{"formula": "Na2MgSiO4", "sg": "Pc", "xc": "MACE-MPA-0 (machine-learned potential)", "atomic volume [Å^3/atom]": 13.2, "experiment": "volume = 12.65 Å³/atom (diffraction)"}
{"formula": "high-temperature clinoenstatite (magnesium metasilicate)", "case": "(001) surface plane, 9.8 Å slab", "xc": "PBE+D3", "calculated band gap Eg [eV]": 2.94, "experiment": "bulk MgSiO3 (enstatite, Pbca): band gap = 8.8 eV (300 K, normal-incidence specular reflectance)"}
{"formula": "Zr₃C₂N(101̄0)", "sg": "P3̄1m, trigonal", "case": "14.6 Å slab", "xc": "GGA-PBEsol", "average nearest-neighbor distance [Å]": 2.239, "z_max − z_min of the slab's atomic positions [Å]": 12.90, "minimum distance between any two atoms [Å]": 2.082}
{"formula": "Sn₂SSe", "case": "nanosheet", "xc": "GGA-PBE", "remark": "doubtful", "ionization potential [eV]": 4.55}
{"formula": "SrMn2O4", "sg": "C2/c", "case": "Ni substituting for Mn (site 1 of 2), 1 in 8", "xc": "GGA-PBE", "net μ_spin per cell [Bohr magnetons]": 3, "maximum spin magnetic moment on a single atom [Bohr magnetons]": 2.969}
{"formula": "PtPdSi2", "sg": "Pmc21", "case": "(010) surface, 18.2 Å film", "xc": "MACE-MPA-0 (machine-learned potential)", "surface energy [J m⁻²]": 1.75}
{"formula": "NbTaC₂", "sg": "P6̄, hexagonal", "xc": "PET-OMat-S (machine-learned potential)", "remark": "doubtful: the cell's symmetry or starting geometry may have kept it from a lower structure", "ΔEf [eV per atom]": -0.16}
{"formula": "Heusler VMn2Al", "sg": "Fm-3m", "case": "(110) surface, 8.1 Å film", "xc": "GGA-PBE", "remark": "doubtful", "WF [eV]": 4.49}